DFT results

1. Cd3Hg2Se3Te2 (Cm): r2SCAN formation energy -0.50 eV per atom
2. hexagonal Li2Sr2PAs (#187): PBEsol bulk modulus 45 GPa
3. rhombohedral Ca2AuO2Br (#166), -3% biaxial strain parallel to (0001): PBEsol energy relative to the unstrained cell 14.25 meV/atom, mean in-plane stress, positive in tension -4.046 GPa
4. cubic Zn4PbGeO8 (#216): r2SCAN density 7.043 g/cm³, mean distance to the nearest neighbour 1.959 Å, lattice constant a 8.578 Å, mean distance from the Pb site to its 4 nearest neighbours 2.047 Å
5. rhombohedral Zr2InS (#160): r2SCAN density 6.565 g/cm³, mean distance to the nearest neighbour 2.668 Å, lattice constant a 3.546 Å, lattice constant c 22.95 Å, mean distance from the Zr site to its 3 nearest neighbours 2.525 Å
6. tetragonal ZnInSn (#129): PET-OMAD-S (machine-learned potential) volume 23.3 Å³ per atom
7. orthorhombic PdSe2 (#61), -1% uniaxial strain parallel to [100]: PBEsol volume 19.4 Å³ per atom [measured: unstrained PdSe2 (Pbca): volume 21.20 Å³/atom (diffraction)]
8. orthorhombic AlCoIrNi (#47): r2SCAN (remark: doubtful; without LO-TO splitting) highest zone-center phonon frequency 332 cm⁻¹
9. monoclinic Zn3CdSSe2Te (#8): PBEsol hole mass (harmonic mean over directions) 0.212 m_e, shear modulus (Hill average) 24.08 GPa, Young's modulus (Hill average) 63.64 GPa, highest zone-centre vibration of the computed cell 304.4 cm⁻¹, energy of mixing from Zn4SSe2Te and Cd4SSe2Te in the Cm structure 9.048 meV/atom, Poisson's ratio (Hill average) 0.322
10. orthorhombic LaAuSi (#47): PET-MAD-S 1.6 (machine-learned potential) volume 23.2 Å³ per atom
11. rhombohedral YCuSTe (#166): BEEF-vdW lowest optical phonon at the zone centre (negative if imaginary) 15.51 cm⁻¹
12. tetragonal CuAuAgIn (#119), in the unit cell of PdAuAgIn: MACE-MPA-0 (machine-learned potential) lowest optical phonon at the zone centre (negative if imaginary) 75.63 cm⁻¹
13. monoclinic LaGa2Cu3O6 (#12): MACE-MPA-0+D3(BJ) (machine-learned potential) shear modulus (Hill average) 41.90 GPa, Young's modulus (Hill average) 112.7 GPa, highest zone-centre vibration of the computed cell 698.6 cm⁻¹, Poisson's ratio (Hill average) 0.345, longitudinal speed of sound in a polycrystal 5.448 km/s, transverse speed of sound in a polycrystal 2.647 km/s
14. rhombohedral ScCa2BiO6 (#146): LDA volume 12.9 Å³ per atom
15. Al2Se5 (I4/m): GW (G₀W₀@HSE06) computed smallest direct gap 2.985 eV
16. rhombohedral Y2TeSe (#160), -0.75% uniaxial strain parallel to [11-20]: BEEF-vdW computed band gap 0.00 eV
17. Ra2YMoO6 (Fm-3m): PBEsol volume 14.9 Å³ per atom
18. tetragonal AcSBr (#129), -2.4% uniaxial strain parallel to [001]: PBEsol energy relative to the unstrained cell 4.351 meV/atom, uniaxial stress, positive in tension -1.908 GPa
19. NbPt2 (Immm), +1.5% shear strain between [100] and [001]: HSE06 density of states within about 0.2 eV of the Fermi level 0.412 states/eV per atom, mean Fermi velocity 7.979 10⁵ m/s, energy relative to the unstrained cell 0.913 meV/atom, shear stress 1.237 GPa
20. monoclinic Sn4SSe2Te (#10): PET-MAD-S 1.6 (machine-learned potential) shear modulus (Hill average) 24.17 GPa, Young's modulus (Hill average) 61.83 GPa, Poisson's ratio (Hill average) 0.279, longitudinal speed of sound in a polycrystal 3.667 km/s, transverse speed of sound in a polycrystal 2.031 km/s, elastic Debye temperature 221.7 K
21. tetragonal Hf2TiRh (#123): RPA@r2SCAN formation energy -0.42 eV per atom
22. Ca2P (I41/amd): r2SCAN density 1.814 g/cm³, mean distance to the nearest neighbour 2.837 Å, lattice constant a 5.656 Å, lattice constant c 12.72 Å, mean distance from the Ca site to its 3 nearest neighbours 2.845 Å
23. zinc-blende BeSe, under +3.38% shear between [001] and [110]: r2SCAN computed band gap 2.98 eV [measured: unstrained BeSe (F-43m): band gap 4.0 eV]
24. cinnabar-type HgTe, +2% biaxial strain parallel to (11-20): optB88-vdW energy relative to the unstrained cell 3.588 meV/atom, mean in-plane stress, positive in tension 0.862 GPa
25. SrEuAu2P2 (Imm2): PET-OMat-S (machine-learned potential) shear modulus (Hill average) 33.45 GPa, Young's modulus (Hill average) 86.09 GPa, Poisson's ratio (Hill average) 0.287, longitudinal speed of sound in a polycrystal 3.656 km/s, transverse speed of sound in a polycrystal 1.998 km/s, elastic Debye temperature 233.4 K
26. AgCu (P63/mmc): BEEF-vdW (remark: without LO-TO splitting) highest zone-center phonon frequency 243 cm⁻¹
27. tetragonal MgTl2SiTe4 (#121), +3% uniaxial strain parallel to [100]: PBEsol volume 30.5 Å³ per atom
28. monoclinic Ta3W2Mo (#10): r2SCAN+SOC volume 16.8 Å³ per atom
29. TiV2SiC4 (P3m1): rSCAN (remark: doubtful: it includes the strain energy of another functional's geometry) formation energy -0.11 eV per atom
30. tetragonal RuZn2 (#123): MACE-MPA-0 (machine-learned potential) lowest optical phonon at the zone centre (negative if imaginary) 87.33 cm⁻¹
31. trigonal ScGa3N3As (#156): r2SCAN density 5.265 g/cm³, mean distance to the nearest neighbour 2.039 Å, lattice constant a 3.470 Å, lattice constant c 11.22 Å, mean distance from the Sc site to its 4 nearest neighbours 2.092 Å
32. trigonal Sr2H3Br (#164): SOGGA (remark: without LO-TO splitting) highest zone-center phonon frequency 1002 cm⁻¹